First-principles data

crystal  symmetry  system  observed  method  remark  highest zone-center phonon frequency [cm-1]
β-cuprous chloride  -  -1.6% uniaxial strain along [1-100]  unstrained CuCl (F-43m): highest zone-centre phonon 173 cm⁻¹ (single crystal, 80 K, Raman)  PET-OMAD-S+D3(BJ) (machine-learned potential)  without LO-TO splitting  294
B<sub>3</sub>P<sub>2</sub>As  I-4m2  +1% uniaxial strain along [100]  -  GFN1-xTB (tight binding)  without LO-TO splitting  759